Computed values

Crystal & Space group & Case & Method & Remark & Result & experiment \\
\hline
BaCaF₂Cl₂ & P4mm & +0.8% uniaxial strain parallel to [001] & HSE06@PBE & - & calculated minimum direct band gap 6.485 eV & - \\
PbTiO3 & R3m & -1% uniaxial strain along [0001] & DFT-PBEsol & - & atomic volume 12.2 A^3/atom & unstrained PbTiO3 (P4mm): volume 12.67 Å³/atom (158 K, diffraction) \\
Pt₃Al₃BC & Amm2 & constrained to the Pt₃In₃BC lattice & DFT-PBE & - & mean distance to the closest neighbouring atom 2.285 Å; first-shell ⟨d⟩ at the Al site 2.995 Å & - \\
KAgI₂ (potassium silver iodide) & P3̄m1 & - & DFT (LDA) & without LO-TO splitting & top zone-centre optical mode 148 1/cm & - \\
Zr₂AlN MAX phase & - & +1% equibiaxial strain in (0001) & DFT-PBE & - & atomic volume 16.7 A^3/atom & - \\
YTaO₄ (yttrium tantalum oxide) & I4̄m2 & - & DFT-PBE & - & min. optical phonon freq. at Γ (imag. as negative) -56.76 1/cm; average high-frequency dielectric constant 4.455; directionally averaged long-wavelength refractive index 2.111; signed birefringence (nε − nω) -0.117 & - \\
CdZn2S2Se & P3m1 & -1.2% biaxial strain in the (0001) plane & DFT-PBEsol & - & CBM effective mass 0.11 m_0 & - \\
cubic SrTiO₃ & - & - & rev-vdW-DF2 & - & calculated band-gap energy 1.78 eV & band gap 3.2 eV (298 K) \\